DFT results

When tetragonal InAg2BS4 (I-4, No. 82) is calculated with r²SCAN, the magnetic moment is 0.00 Bohr magnetons per atom.
We ran r²SCAN on monoclinic CuLaTeS (P21/c, No. 14) and found that its average volume per atom is 23.8 Å³ per atom. In the lab, it shows a volume of 23.46 Å³/atom (153 K, diffraction).
We ran r²SCAN+U on tetragonal CrPdSbO6 (P42nm, No. 102) and found that its magnetic moment is 0.00 Bohr magnetons per atom.
We ran optB86b-vdW on rhombohedral Ir3Se8 (R-3, No. 148) and found that its average volume per atom is 19.7 Å³ per atom.